Simulation summary

At the HISS level, AlInCu2S4 [I-42m] (under uniaxial strain of -4.5% in the [001] direction) (remark: without LO-TO splitting) shows a highest zone-center phonon frequency of 461 cm⁻¹. According to PBEsol, Ga2ZnSeSTe2 [P1] (biaxial ε_∥ = -3%, (100) plane) (remark: without LO-TO splitting) has a highest zone-center phonon frequency of 329 cm⁻¹. According to r²SCAN, Fe3TiZr2 [R-3m] (remark: doubtful; without LO-TO splitting) has a highest zone-center phonon frequency of 323 cm⁻¹. According to PBEsol, InCdMoF6 [P312] (remark: without LO-TO splitting) has a highest zone-center phonon frequency of 466 cm⁻¹. At the r²SCAN level, Cu2AgPS4 [Pmn21] (under uniaxial strain of +2.4% in the [010] direction) (remark: without LO-TO splitting) shows a highest zone-center phonon frequency of 498 cm⁻¹. At the SevenNet-l3i5 (machine-learned potential) level, Ta3HfCN3 [P3m1] (remark: without LO-TO splitting) shows a highest zone-center phonon frequency of 696 cm⁻¹. According to PBEsol, BiLi2NaCl6 [R3] (at the lattice parameters of NaLi2BiBr6) (remark: without LO-TO splitting) has a highest zone-center phonon frequency of 324 cm⁻¹. According to r²SCAN, In3AlMg2O8 [R-3m] (remark: without LO-TO splitting) has a highest zone-center phonon frequency of 640 cm⁻¹. At the PBEsol level, ordered Si0.5Ge0.375Sn0.125 [Pm] (remark: without LO-TO splitting) shows a highest zone-center phonon frequency of 469 cm⁻¹. At the r²SCAN level, GaInLi2Se4 [I-4] (remark: without LO-TO splitting) shows a highest zone-center phonon frequency of 351 cm⁻¹. According to r²SCAN, KAgPbF6 [P312] (remark: without LO-TO splitting) has a highest zone-center phonon frequency of 492 cm⁻¹. At the HSE06 level, KNbO3 [P4mm] (+2% uniaxial strain along [001], other dimensions held) (remark: without LO-TO splitting) shows a highest zone-center phonon frequency of 697 cm⁻¹. As measured, unstrained KNbO3 (orthorhombic perovskite, Amm2) has a highest zone-centre phonon of 601 cm⁻¹ (ceramic, Raman).